Y4PSb3 (Cmmm) by HSE -> DOS within ~0.2 eV of E<sub>F</sub> 0.086 states/eV per atom
HfWSeTe3 (Pm) by r2SCAN+rVV10 -> DOS within ~0.2 eV of E<sub>F</sub> 0.538 states/eV per atom, arithmetic mean of the Voigt and Reuss shear moduli 23.64 GPa, E<sub>VRH</sub> 57.39 GPa, Poisson's ratio (Voigt–Reuss–Hill average) 0.214
WNbGe<sub>2</sub>Si<sub>2</sub> (C2/m, #12), pressure: 5 GPa by v2-sregTM -> DOS within ~0.2 eV of E<sub>F</sub> 0.250 states/eV per atom
WRu5Si4 (P4/mmm) by DFT-LDA (remark: doubtful) -> DOS within ~0.2 eV of E<sub>F</sub> 0.260 states/eV per atom
B2 cobalt monosilicide, uniaxial strain ∥ [111]: +0.5% by r²SCAN -> DOS within ~0.2 eV of E<sub>F</sub> 0.443 states/eV per atom, mean carrier speed at the Fermi energy 2.825 10⁵ m/s, DOS spin polarization near E<sub>F</sub> -60.02 %, maximum local spin moment 0.975 μ_B, strain energy E<sub>s</sub> -1.384 meV atom⁻¹, uniaxial tensile stress (negative in compression) 1.303 GPa
NbTaZrSb (I4/mmm, #139) by HSE -> DOS within ~0.2 eV of E<sub>F</sub> 0.517 states/eV per atom
NiFeSe (P-3m1, #164) by DFT-LDA -> DOS within ~0.2 eV of E<sub>F</sub> 0.806 states/eV per atom, DOS spin polarization near E<sub>F</sub> -17.13 %, maximum local spin moment 2.486 μ_B
Mo<sub>3</sub>NbCN<sub>3</sub> (P3m1, #156) by DFT-LDA -> DOS within ~0.2 eV of E<sub>F</sub> 0.346 states/eV per atom
IrFeCaGe<sub>2</sub> (I-4m2, #119), biaxial ε<sub>∥</sub> = +1.5%, (100) plane by GGA-PBEsol -> DOS within ~0.2 eV of E<sub>F</sub> 0.742 states/eV per atom, DOS spin polarization near E<sub>F</sub> -54.64 %, maximum local spin moment 0.983 μ_B, strain energy E<sub>s</sub> 4.788 meV atom⁻¹, mean in-plane stress (negative in compression) 2.910 GPa
Ta<sub>5</sub>Mo<sub>3</sub> (P4/mmm, #123) by DFT-LDA -> DOS within ~0.2 eV of E<sub>F</sub> 0.802 states/eV per atom
Pb<sub>3</sub>Ge<sub>7</sub> (I-4m2, #119), using the Sn<sub>3</sub>Ge<sub>7</sub> cell parameters by r2SCAN+rVV10 -> DOS within ~0.2 eV of E<sub>F</sub> 0.178 states/eV per atom
Ni<sub>3</sub>CoPtFe<sub>5</sub> (P4mm, #99), biaxial ε<sub>∥</sub> = -0.8%, (001) plane by MGGAC -> DOS within ~0.2 eV of E<sub>F</sub> 0.670 states/eV per atom, DOS spin polarization near E<sub>F</sub> -61.29 %, maximum local spin moment 3.005 μ_B
InPd<sub>3</sub> (Pm-3m, #221), biaxial ε<sub>∥</sub> = +3.6%, (110) plane by HSE -> DOS within ~0.2 eV of E<sub>F</sub> 0.398 states/eV per atom, mean carrier speed at the Fermi energy 6.496 10⁵ m/s
manganese aluminum boride MAB phase, biaxial ε<sub>∥</sub> = -2.4%, (100) plane by optPBE-vdW -> DOS within ~0.2 eV of E<sub>F</sub> 0.545 states/eV per atom, DOS spin polarization near E<sub>F</sub> 8.99 %, maximum local spin moment 0.223 μ_B, strain energy E<sub>s</sub> 16.29 meV atom⁻¹, mean in-plane stress (negative in compression) -12.20 GPa [experiment: unstrained Mn2AlB2 (Cmmm): ordered moment 0.71 μB (for Mn, 1.6 K, neutron powder diffraction)]
SrAu4Bi4 (I4/m) by SOGGA -> DOS within ~0.2 eV of E<sub>F</sub> 0.359 states/eV per atom
SnInCu<sub>6</sub> (P-6m2, #187), biaxial ε<sub>∥</sub> = -0.75%, (0001) plane by r²SCAN -> DOS within ~0.2 eV of E<sub>F</sub> 0.292 states/eV per atom, strain energy E<sub>s</sub> 1.238 meV atom⁻¹, mean in-plane stress (negative in compression) -1.325 GPa
Pt<sub>2</sub>MoS<sub>6</sub> (C2/m, #12), using the MoPt<sub>2</sub>Se<sub>6</sub> cell parameters by r2SCAN+rVV10 -> DOS within ~0.2 eV of E<sub>F</sub> 0.213 states/eV per atom, DOS spin polarization near E<sub>F</sub> 79.07 %, maximum local spin moment 1.768 μ_B
Ni<sub>5</sub>MgBaP<sub>2</sub> (P4/mmm, #123), uniaxial strain ∥ [110]: +0.5% by r²SCAN -> DOS within ~0.2 eV of E<sub>F</sub> 0.626 states/eV per atom, strain energy E<sub>s</sub> -0.002 meV atom⁻¹, uniaxial tensile stress (negative in compression) 0.064 GPa
NiMn<sub>2</sub>PdPt<sub>2</sub>Co<sub>2</sub> (C2/m, #12) by N12 -> DOS within ~0.2 eV of E<sub>F</sub> 1.181 states/eV per atom, DOS spin polarization near E<sub>F</sub> -40.88 %, maximum local spin moment 3.392 μ_B
AlB2-type titanium diboride, shear strain of +2.25% between the [1-100] and [11-20] directions by HLE17 -> DOS within ~0.2 eV of E<sub>F</sub> 0.151 states/eV per atom, mean carrier speed at the Fermi energy 3.961 10⁵ m/s
NbWMo2Rh2 (Imm2) by GGA-PBEsol -> DOS within ~0.2 eV of E<sub>F</sub> 0.881 states/eV per atom
Ir<sub>2</sub>PtCoSi<sub>5</sub> (P3m1, #156) by GGA-PBEsol -> DOS within ~0.2 eV of E<sub>F</sub> 0.437 states/eV per atom
Fe<sub>5</sub>PdB<sub>2</sub> (Immm, #71) by HSE (remark: doubtful: it relaxed to a cell whose proportions differ from the given one's by over 8%) -> DOS within ~0.2 eV of E<sub>F</sub> 0.266 states/eV per atom, DOS spin polarization near E<sub>F</sub> -24.38 %, maximum local spin moment 3.046 μ_B
Ir<sub>4</sub>FeSr<sub>2</sub>Ge<sub>3</sub> (P-4m2, #115), ε = +1.5% along [110], all other strain components zero by GGA-PBEsol -> DOS within ~0.2 eV of E<sub>F</sub> 0.575 states/eV per atom, DOS spin polarization near E<sub>F</sub> -33.71 %, maximum local spin moment 2.770 μ_B, strain energy E<sub>s</sub> 2.580 meV atom⁻¹, uniaxial tensile stress (negative in compression) 3.120 GPa
A15 Mo3Si (Pm-3n), -3% biaxial strain in the (001) plane by rMS-RPBEl (remark: doubtful) -> DOS within ~0.2 eV of E<sub>F</sub> 0.471 states/eV per atom
HgBeGe<sub>2</sub>As<sub>4</sub> (I-42m, #121) by GGA-PBEsol -> DOS within ~0.2 eV of E<sub>F</sub> 0.074 states/eV per atom
FeMnGe (P6<sub>3</sub>/mmc, #194), pressure: 3 GPa by r²SCAN -> DOS within ~0.2 eV of E<sub>F</sub> 0.968 states/eV per atom, DOS spin polarization near E<sub>F</sub> -67.99 %, maximum local spin moment 3.508 μ_B
Ba2Au3Pb4As (P-4m2) by r²SCAN (remark: doubtful) -> DOS within ~0.2 eV of E<sub>F</sub> 0.485 states/eV per atom
Ti2MnRh2CoAl2 (P-4m2) by PBEsol+SOC -> DOS within ~0.2 eV of E<sub>F</sub> 0.334 states/eV per atom
Al<sub>2</sub>La<sub>6</sub>NO (Fm-3m, #225) by r²SCAN (remark: doubtful) -> DOS within ~0.2 eV of E<sub>F</sub> 0.407 states/eV per atom
Zr<sub>3</sub>S<sub>3</sub>Se<sub>2</sub>Te (P3m1, #156), biaxial ε<sub>∥</sub> = +1.6%, (0001) plane by sX-LDA -> DOS within ~0.2 eV of E<sub>F</sub> 0.171 states/eV per atom
Rh<sub>2</sub>TaMg (Fm-3m, #225) by HSEsol -> DOS within ~0.2 eV of E<sub>F</sub> 0.521 states/eV per atom, mean carrier speed at the Fermi energy 4.399 10⁵ m/s